[LDA] YGaO3 [R3c, rhombohedral]: longitudinal sound velocity v_l (polycrystalline) = 6.693 km s⁻¹, polycrystalline shear wave velocity = 3.497 km s⁻¹, Debye temperature derived from elastic moduli = 522.5 K
[MACE-MPA-0 (machine-learned potential)] IrSb2 [Fm-3m, cubic]: longitudinal sound velocity v_l (polycrystalline) = 3.897 km s⁻¹, polycrystalline shear wave velocity = 1.832 km s⁻¹, Debye temperature derived from elastic moduli = 216.9 K
[r2SCAN] Ni2Fe3 [Immm, orthorhombic] (remark: doubtful: it relaxed to a cell whose proportions differ from the given one's by over 8%): longitudinal sound velocity v_l (polycrystalline) = 5.674 km s⁻¹, polycrystalline shear wave velocity = 2.751 km s⁻¹, Debye temperature derived from elastic moduli = 408.5 K
[PET-OMat-S (machine-learned potential)] FeVF6 [Fm-3m, cubic] (remark: not the ground state): longitudinal sound velocity v_l (polycrystalline) = 7.479 km s⁻¹, polycrystalline shear wave velocity = 4.061 km s⁻¹, Debye temperature derived from elastic moduli = 545.8 K
[PBEsol] Cu2Al2Te2SeS [P1]: longitudinal sound velocity v_l (polycrystalline) = 4.638 km s⁻¹, polycrystalline shear wave velocity = 2.410 km s⁻¹, Debye temperature derived from elastic moduli = 282.6 K
[PBEsol] SrGaSi [Pmmm, orthorhombic]: longitudinal sound velocity v_l (polycrystalline) = 5.141 km s⁻¹, polycrystalline shear wave velocity = 3.165 km s⁻¹, Debye temperature derived from elastic moduli = 364.5 K
[PBEsol] Ti3NbSi8 [Cm, monoclinic]: longitudinal sound velocity v_l (polycrystalline) = 8.104 km s⁻¹, polycrystalline shear wave velocity = 4.959 km s⁻¹, Debye temperature derived from elastic moduli = 674.8 K
[PBEsol] MnWPt10 [C2/m, monoclinic] (remark: not the ground state): longitudinal sound velocity v_l (polycrystalline) = 4.465 km s⁻¹, polycrystalline shear wave velocity = 2.178 km s⁻¹, Debye temperature derived from elastic moduli = 296.1 K
[PBEsol] TiNbTaN3 [Cm, monoclinic]: longitudinal sound velocity v_l (polycrystalline) = 7.861 km s⁻¹, polycrystalline shear wave velocity = 4.659 km s⁻¹, Debye temperature derived from elastic moduli = 706.7 K [lab value: TiNbTaN3 (alloy, Fm-3m): Debye temperature 673 K (calorimetric, T^3 term of low-temperature heat capacity)]
[PET-OMat-S (machine-learned potential)] Zr3VO [Pm-3m]: longitudinal sound velocity v_l (polycrystalline) = 5.167 km s⁻¹, polycrystalline shear wave velocity = 2.511 km s⁻¹, Debye temperature derived from elastic moduli = 320.7 K
[PET-OMat-S (machine-learned potential)] ZrV4W [F-43m, cubic]: longitudinal sound velocity v_l (polycrystalline) = 4.816 km s⁻¹, polycrystalline shear wave velocity = 1.805 km s⁻¹, Debye temperature derived from elastic moduli = 245.3 K
[PBEsol] Na2LiAc3Sb3H3 [R32, rhombohedral]: longitudinal sound velocity v_l (polycrystalline) = 3.771 km s⁻¹, polycrystalline shear wave velocity = 2.216 km s⁻¹, Debye temperature derived from elastic moduli = 261.3 K
[PET-OMat-S (machine-learned potential)] RuNiMgGa [F-43m, cubic]: longitudinal sound velocity v_l (polycrystalline) = 5.609 km s⁻¹, polycrystalline shear wave velocity = 3.047 km s⁻¹, Debye temperature derived from elastic moduli = 423.6 K
[PBEsol] Ba3SrIn4N4 [I4mm]: longitudinal sound velocity v_l (polycrystalline) = 3.832 km s⁻¹, polycrystalline shear wave velocity = 2.095 km s⁻¹, Debye temperature derived from elastic moduli = 246.7 K
[PET-OMAD-S (machine-learned potential)] Ti2MoPd [Fm-3m, cubic]: longitudinal sound velocity v_l (polycrystalline) = 5.709 km s⁻¹, polycrystalline shear wave velocity = 2.944 km s⁻¹, Debye temperature derived from elastic moduli = 397.6 K
[PBEsol] Fe2CoNiPd4P4 [I-42m, tetragonal]: longitudinal sound velocity v_l (polycrystalline) = 5.934 km s⁻¹, polycrystalline shear wave velocity = 2.893 km s⁻¹, Debye temperature derived from elastic moduli = 419.7 K